Calculated properties

| crystal | symmetry | case | method | remark | result | experimental value |
|---|---|---|---|---|---|---|
| MgCd2SnO4 (magnesium cadmium tin oxide) | Imm2 | at a pressure of 20 GPa | vdW-DF-cx | - | density of states within about 0.2 eV of the Fermi level 0.141 states/eV per atom | - |
| Ag-Pd-Sn compound AgPd2Sn4 | R-3m | keeping the AgCu2Sn4 lattice | MS1 | doubtful | density of states within about 0.2 eV of the Fermi level 0.330 states/eV per atom | - |
| Ti-Ta-Mn compound Ti2TaMn3 | P4/mmm | - | PBEsol | - | density of states within about 0.2 eV of the Fermi level 0.865 states/eV per atom | - |
| CoPt2Pd2 | I4/mmm | at 5 GPa | PBEsol | - | density of states within about 0.2 eV of the Fermi level 1.284 states/eV per atom; spin polarisation near the Fermi level -15.38 %; largest spin moment on one atom 1.929 μB; magnetocrystalline anisotropy (positive for an easy axis) 0.727 meV/atom; magnetocrystalline anisotropy per volume (positive for an easy axis) 8.493 MJ/m³; orbital moment of the most magnetic element 0.056 μB | - |
| Ti-Pd compound Ti3Pd5 | P4/mmm | at a pressure of 5 GPa | vdW-DF3-opt1 | - | density of states within about 0.2 eV of the Fermi level 0.655 states/eV per atom | - |
| Mo-Cu compound MoCu | Pm-3m | - | r2SCAN | - | density of states within about 0.2 eV of the Fermi level 1.098 states/eV per atom; mean Fermi velocity 4.513 10⁵ m/s; energy relative to the Pmma structure 276.4 meV/atom | - |
| Al-Nb-Mo compound Al3NbMo4 | P4/mmm | - | PBEsol | - | density of states within about 0.2 eV of the Fermi level 0.627 states/eV per atom | - |
| Ga2Sb2NP3 | P3m1 | - | TASK | - | density of states within about 0.2 eV of the Fermi level 0.115 states/eV per atom | - |
| Fe-Cu compound FeCu7 | I4/mmm | - | PBEsol+SOC | - | density of states within about 0.2 eV of the Fermi level 0.608 states/eV per atom; largest spin moment on one atom 2.642 μB; largest orbital moment on one atom, in size 0.076 μB | - |
| As1 Te1 U1 | P4/nmm | - | PBEsol | - | density of states within about 0.2 eV of the Fermi level 2.585 states/eV per atom; spin polarisation near the Fermi level 88.12 %; largest spin moment on one atom 2.004 μB | As1 Te1 U1 (I4/mmm): ordered moment 1.59 μB (for U, at liquid helium temperature, by neutron diffraction) |
| C4 Ge1 Si4 Sn1 | Cm | at a pressure of 6 GPa | r2SCAN | - | density of states within about 0.2 eV of the Fermi level 0.077 states/eV per atom | - |
| ScPd5Sb | P4/mmm | - | MS-PBEl | - | density of states within about 0.2 eV of the Fermi level 0.198 states/eV per atom | - |
| MgMnSi (magnesium manganese silicide) | P4/nmm | -1.2% [001] uniaxial strain | AM05+SOC | - | density of states within about 0.2 eV of the Fermi level 0.529 states/eV per atom; largest spin moment on one atom 1.764 μB; largest orbital moment on one atom, in size 0.026 μB | - |
| CaCuO2 (calcium copper oxide) | Cmmm | under biaxial strain of -3% in the (010) plane | r2SCAN | - | density of states within about 0.2 eV of the Fermi level 0.271 states/eV per atom; energy relative to the unstrained cell 20.12 meV/atom; mean in-plane stress, positive in tension -9.688 GPa | - |
| Ni2PdIn2 | P3m1 | - | r2SCAN | - | density of states within about 0.2 eV of the Fermi level 0.532 states/eV per atom; shear modulus (Hill average) 40.13 GPa; Young's modulus (Hill average) 108.7 GPa; elastic constant C11 175.3 GPa; elastic constant C12 108.0 GPa; elastic constant C13 79.45 GPa | - |
| ZnPb2SnTe4 (zinc lead tin telluride) | P2/m | - | vdW-DF-cx | - | density of states within about 0.2 eV of the Fermi level 0.171 states/eV per atom | - |